Calculated properties

crystal, symmetry, system, functional, remark, result, experiment
As2 Br1 I1 Sr4, #166, -, LDA, -, energy of formation -1.68 eV per atom, -
O2 S4 Sr1 Ta2, #5, -, HSE06, -, volume 20.7 Å³ per atom, -
Ge1 Li2 Ra1 Se4, #121, (001) in-plane biaxial strain of +1.6%, HSE06, -, lattice constant a 7.149 Å; lattice constant c 8.527 Å; density 4.788 g/cm³; mean distance to the nearest neighbour 2.582 Å; shortest distance from Ra to its first shell of neighbours 3.412 Å; longest distance from Ra to its first shell of neighbours 3.479 Å, -
Ag1 Al2 Pt1 Ti2, #187, -, r2SCAN, -, energy of formation -0.57 eV per atom, -
Mo2 Nb1 Se8 V1, #25, -, r2SCAN+D3(BJ), -, volume 20.8 Å³ per atom, -
Ag4 S2 Se1 Te3 Ti2, #1, -, r2SCAN, -, volume 26.9 Å³ per atom, -
N2 W1 Zn1, #194, -, HSE06, -, calculated band gap 0.96 eV, -
Sc2GaN3, I4/mmm, "+2% biaxial strain in the (001) plane, other dimensions held", r2SCAN, -, "energy relative to the unstrained cell 11.77 meV/atom; mean in-plane stress, positive in tension 8.492 GPa", -
Al1 F5 K2, #123, -, PBEsol, -, volume 16.1 Å³ per atom, volume 16.45 Å³/atom (diffraction)
Ag2 Pb1 Se2, #164, -, LDA, without LO-TO splitting, top optical phonon 178 cm⁻¹, -
L12 CrPd3, -, -, WC, not the ground state, density of states within about 0.2 eV of the Fermi level 1.356 states/eV per atom; mean Fermi velocity 2.574 10⁵ m/s; spin polarisation near the Fermi level 54.94 %; largest spin moment on one atom 2.602 μB, -
Cd1 Ge1 O4 Zn1, #26, -, HSE06, doubtful: it relaxed to a cell whose proportions differ from the given one's by over 8%; without LO-TO splitting, top optical phonon 762 cm⁻¹, -
In1 La1 Se3, #62, with the lattice vectors of LaLuSe3, DD-RSH-CAM, -, calculated band gap 1.83 eV, -
MnIr7, Fm-3m, -, r2SCAN, not the ground state, calculated band gap 0.00 eV, -
Ge2 H6 K1 Na1, #6, -, r2SCAN, -, lowest optical phonon at the zone centre (negative if imaginary) 67.13 cm⁻¹; mean electronic relative permittivity 3.666; long-wavelength refractive index (mean over directions) 1.915, -
Fe1 Mn2 Si1, #216, -, HSE06, not the ground state; doubtful, lowest optical phonon at the zone centre (negative if imaginary) 158.5 cm⁻¹, -
beta-Sn, I41/amd, +0.5% uniaxial strain along [100], SevenNet-l3i5 (machine-learned potential), without LO-TO splitting, top optical phonon 105 cm⁻¹, "Sn (β-Sn, I41/amd): highest zone-centre phonon 126.6 cm⁻¹ (Γ5 mode, zero-pressure value of fit to pressure data, Raman spectroscopy)"
Ag3BiSe4, P-43m, -, PBEsol, -, density of states within about 0.2 eV of the Fermi level 0.601 states/eV per atom; shear modulus (Hill average) 8.59 GPa; Young's modulus (Hill average) 24.50 GPa; elastic constant C11 61.02 GPa; elastic constant C12 51.47 GPa; elastic constant C44 12.73 GPa, -
Cu1 Ni1 Sr1 Zn1, #160, -, PBEsol, -, volume 19.4 Å³ per atom, -
Ag2 Br2 K1 Li2 N1, #166, -, PBEsol, doubtful: the cell and its end members may not have kept one structure, energy of mixing from KLi4NBr2 and KAg4NBr2 in the R-3m structure 28.56 meV/atom, -
Au5In, P-62m, -, PBEsol, -, volume 17.6 Å³ per atom, -
Fe2 Ni1 Re1, #123, at 2.5 GPa, PBEsol+DMFT, -, largest lasting moment of a d shell in the paramagnet 0.902 μB; largest instantaneous moment of a d shell 2.004 μB; mass enhancement of the quasiparticles 2.257, -
hexagonal WSi2, -, uniaxial strain ∥ [11-20]: +0.8%, PBEsol, without LO-TO splitting, top optical phonon 421 cm⁻¹, "WSi2 (I4/mmm): highest zone-centre phonon 450 cm⁻¹ (film, Raman scattering)"
orthorhombic CuGeO3, -, (001) in-plane biaxial strain of +0.5%, MACE-MPA-0+D3(BJ) (machine-learned potential), not the ground state, volume 12.1 Å³ per atom, unstrained CuGeO3 (Pmma): volume 11.95 Å³/atom (diffraction)